DFT results

Cd2Zn4S5Se in #160 was studied in PET-OMAD-S (machine-learned potential), where its V/N equals 21.5 A^3/atom. Y2Ir3Cu in #166 was studied in DFT (LDA), where its V/N equals 16.6 A^3/atom. TaNi2Si2 in #139 was studied in BLYP, where its V/N equals 13.6 A^3/atom. Within DFT (r2SCAN), La2O2Te in #139 is found to have a V/N of 22.4 A^3/atom. When it is measured, the volume is 22.13 Å³/atom (diffraction).